{"compound": "tellurobismuthite (Bi2Te3)", "system": "+1.6% strain applied along the [0001] axis", "experiment": "unstrained Bi2Te3 (R-3m): volume = 33.87 Å³/atom (diffraction)", "method": "PET-MAD-S 1.6+D3(BJ) (machine-learned potential)", "atomic volume [Å^3/atom]": 35.3}
{"compound": "AuBiO2", "space_group": "C2/m, no. 12", "method": "LDA", "CBM effective mass [m0]": 0.31}
{"compound": "ScP", "space_group": "P63/mmc, no. 194", "system": "initial structure: wurtzite", "experiment": "ScP (Fm-3m): formation enthalpy = -343 kJ/mol (298 K, Knudsen effusion at 1767-2209 K)", "method": "RPA@r²SCAN", "formation energy [eV atom⁻¹]": -1.37}
{"compound": "TiPd7", "space_group": "Fm-3m, no. 225", "system": "under an applied pressure of 3 GPa", "method": "r2SCAN", "near-Fermi-level density of states (DOS, window half-width ≈ 0.2 eV) [states/eV per atom]": 1.005, "isotropic shear modulus μ (Hill approximation) [GPa]": 69.60, "Young's modulus E in the Hill approximation [GPa]": 187.8, "single-crystal elastic constant C11 [GPa]": 256.8, "single-crystal elastic constant C12 [GPa]": 182.4, "single-crystal elastic constant C44 [GPa]": 105.7}